According to HSE, Li2MoF6 (P312) has a maximum atom-resolved spin moment of 1.769 μB. At the GGA-PBEsol level, HfZr3Zn2Al6 (R3m) shows a volume per atom of 16.9 Å³/atom. At the r²SCAN level, InCoV$_2$ (Immm, no. 71) shows an E$_f$ of 0.10 eV per atom. At the rVV10 level, C$_{22}$H$_{12}$N$_2$O$_2$S (P$\bar{1}$, no. 2) (external pressure of 1 GPa) shows a calculated smallest direct gap of 0.814 eV. At the r²SCAN level, AlAuNi$_2$ (P4/mmm, no. 123) shows a lowest q = 0 optical phonon frequency ν$_{opt}$ (minus sign if imaginary) of 126.0 1/cm. At the BLYP level, MgSc$_2$CSn (P4/mmm, no. 123) shows a density of states N(E) averaged over approximately E$_F$ ± 0.2 eV of 0.143 states/eV per atom, a Voigt–Reuss–Hill shear modulus of 70.15 GPa, a modulus of elasticity (Hill average) of 165.5 GPa, a c$_{11}$ of 188.5 GPa, a c$_{12}$ of 36.24 GPa and a c$_{13}$ of 41.66 GPa. At the HSE level, Ba$_2$N$_6$IBr (Pm, no. 6) shows a calculated smallest direct gap of 4.595 eV. At the r²SCAN+D3(BJ) level, C$_{17}$H$_{22}$O$_5$S (P1, no. 1) (external pressure of 1.5 GPa) (remark: doubtful: the cell isn't fully relaxed) shows a hole conductivity effective mass (directional harmonic mean) of 4.752 m_0. According to r²SCAN+D3(BJ), W$_3$S$_2$Se$_4$ (P3m1, no. 156) (+1% [11$\bar{2}$0] uniaxial strain) has a m$_e$* of 0.40 m_0. At the rev-vdW-DF2 level, SnHfSe$_2$Te$_2$ (Pm, no. 6) ((001) in-plane biaxial strain of -3%) shows a density of states N(E) averaged over approximately E$_F$ ± 0.4 eV of 0.324 states/eV per atom, a strain energy per atom of 16.26 meV per atom and a mean biaxial stress (tension positive) of -3.036 GPa. At the r²SCAN+D4 level, Bi$_2$UO$_6$ (P$\bar{3}$m1, no. 164) (remark: without LO-TO splitting) shows a highest-frequency Γ mode without LO–TO splitting of 643 1/cm. At the r²SCAN+D3(BJ) level, C$_7$H$_6$FN$_3$O$_4$S$_2$ (P1, no. 1) ((001) in-plane biaxial strain of +1.2%) (remark: doubtful) shows a m$_e$* of 6.16 m_0. At the HISS level, Cu$_3$Ni$_4$Co (Cmmm, no. 65) (same cell size and shape as CoNi$_4$Ag$_3$) shows a net magnetization of 0.77 Bohr magnetons per atom. According to PET-OMat-S (machine-learned potential), Hg$_2$ZnMgSeTe$_3$ (Pmm2, no. 25) has a volume per atom of 32.6 Å³/atom. At the HSE level, YSb (Pm-3m) (on the lattice of LaSb) (remark: doubtful) shows an avg. Fermi velocity v$_F$ of 4.488 10⁵ m/s. At the r²SCAN level, CrFe5In2 (I4/mmm) (remark: doubtful) shows a c$_{44}$ of 52.05 GPa and a maximum atom-resolved spin moment of 2.949 μB. At the r²SCAN level, MnYCsCl$_6$ (P312, no. 149) shows a calculated electronic band gap of 3.78 eV. At the r²SCAN level, Ga$_3$Cu (P4$_2$/mnm, no. 136) shows a density of states N(E) averaged over approximately E$_F$ ± 0.4 eV of 0.375 states/eV per atom. At the BEEF-vdW level, Ta$_2$HfC (Cmcm, no. 63) (remark: doubtful: it includes the strain energy of another functional's geometry) shows an E$_f$ of -0.30 eV per atom. According to TASK, AgNb$_5$ (Cmmm, no. 65) (+1.6% [001] uniaxial strain) has a calculated electronic band gap of 0.00 eV. According to GGA-PBEsol, Sn$_2$Mn$_3$Se$_2$ (R$\bar{3}$m, no. 166) (AFM stacking of FM (0001) layers) has a net magnetization of 0.00 Bohr magnetons per atom. At the HISS+SOC level, CaTaNO2 (P4mm) (remark: doubtful) shows a hole conductivity effective mass (directional harmonic mean) of 0.632 m_0. As measured, unstrained AlMn2B2 (Cmmm) has an ordered moment of 0.71 μB (for Mn, 1.6 K, neutron powder diffraction). At the GGA-PBEsol level, AlMn$_2$B$_2$ MAB phase ((100) in-plane biaxial strain of -2.4%) shows a density of states N(E) averaged over approximately E$_F$ ± 0.2 eV of 0.557 states/eV per atom, an electron spin polarization in an energy window around E$_F$ of 11.33 %, a maximum atom-resolved spin moment of 0.267 μB, a strain energy per atom of 15.66 meV per atom and a mean biaxial stress (tension positive) of -12.38 GPa. At the WC level, YSc2As3 (I4/mmm) shows a density of states N(E) averaged over approximately E$_F$ ± 0.2 eV of 0.127 states/eV per atom.